Computed values

La3Ru (Pnma, orthorhombic)
functional: DFT (r2SCAN)
volume: 31.1 Å³ per atom

Mg16Sn15RuO48 (R3, rhombohedral)
functional: r2SCANh
remark: the magnetic order is undecided
largest atomic moment: 1.17 μB
magnetisation: 0.03 T

CaTeO4 (Pbcn, orthorhombic)
functional: hybrid DFT (HSE06)
computed least direct gap: 4.36 eV
computed band gap with spin-orbit coupling: 4.36 eV

Bi2Mg4O9 (P-3c1)
functional: r2SCAN, Reuss's bound at 300 K
Reuss bulk modulus at 300 K by r2SCAN: 133.7 GPa

Ta2Nb2Ru (I4/mmm), (110) surface
functional: DFT (r2SCAN)
remark: on (110), next to Nb and Ta
energy of H2O's fragments side by side in r2SCAN: -2.83 eV

Pr4Ni3Zn (Pmm2, orthorhombic)
functional: DFT (r2SCAN)
density: 7.18 g/cm³
energy above competing phases: 13 meV/atom
states at Fermi level: 0.79 per eV per atom

NiAs-type RhBi
functional: r2SCAN+rVV10
bulk modulus: 135 GPa

2H-MoTe2 (P63/mmc, hexagonal), no spin
functional: DFT (r2SCAN)
volume: 27.0 Å³ per atom
expt.: MoTe2 (P63/mmc): volume = 24.96 Å³/atom (diffraction)

Sc3Se4 (C2/m, monoclinic)
functional: DFT (r2SCAN)
volume: 22.9 Å³ per atom

Hf3Zr2Ge3 (Cmcm, orthorhombic)
functional: DFT (r2SCAN)
density: 10.06 g/cm³
energy above competing phases: 13 meV/atom
cohesive energy: 6.06 eV/atom
states at Fermi level: 0.43 per eV per atom

Sr3ZnTa2O9 (P-3m1)
functional: hybrid DFT (HSE06)
computed band gap: 5.00 eV

Pt9Zn2Sb (P4/mmm, tetragonal), point defect He_i
functional: DFT (r2SCAN)
binding energy of one added He atom: -3.67 eV
volume that one added He atom takes up: 10.7 Å³
change of the cell's net moment with one He atom added: 0.00 μB

Ba2MgAsP (C2/m, monoclinic)
functional: DFT (r2SCAN)
computed band gap: 0.98 eV

Ca2SiSe4 (Pnma)
functional: r2SCAN+rVV10
formation energy: -1.54 eV per atom

Ti2WGa (Fm-3m, cubic), (331) face
functional: DFT (r2SCAN)
surface energy: 2.41 J/m²

KHC5O4S2 (P21/c), (001) surface
functional: DFT (r2SCAN)
ionization potential: 4.68 eV

FeCo5Ga4 (P4/mmm, tetragonal), (105) face
functional: DFT (r2SCAN)
work function: 4.67 eV

Ge5Si11 (P1, triclinic)
functional: r2SCANh
formation energy: 0.01 eV per atom

double perovskite Sr2SmNbO6, (10-1) face
functional: HSE06, as a correction to r2SCAN
remark: about 1.2 eV less on a face of like energy; 4f levels left out
electron affinity by HSE06: 1.75 eV
ionisation energy by HSE06 at the most stable face: 6.59 eV

NdRuGe (P4/nmm, tetragonal)
functional: DFT (r2SCAN)
bulk modulus: 87 GPa

tetragonal AgGaS2
functional: the study of doping limits (r2SCAN, against HSE06's band edges)
n-type doping limit below the conduction-band bottom: 0.62 eV
p-type doping limit above the valence-band top: -0.16 eV

half-Heusler TiNiSb
functional: DFT (r2SCAN)
volume: 17.3 Å³ per atom
expt.: volume = 16.87 Å³/atom (diffraction)

Cu3Au-type Pt3Zn
functional: r2SCANh
density: 18.42 g/cm³
energy above competing phases: -4 meV/atom

Zr4CoPd (I422, tetragonal), (101) face
functional: DFT (r2SCAN)
surface energy: 1.77 J/m²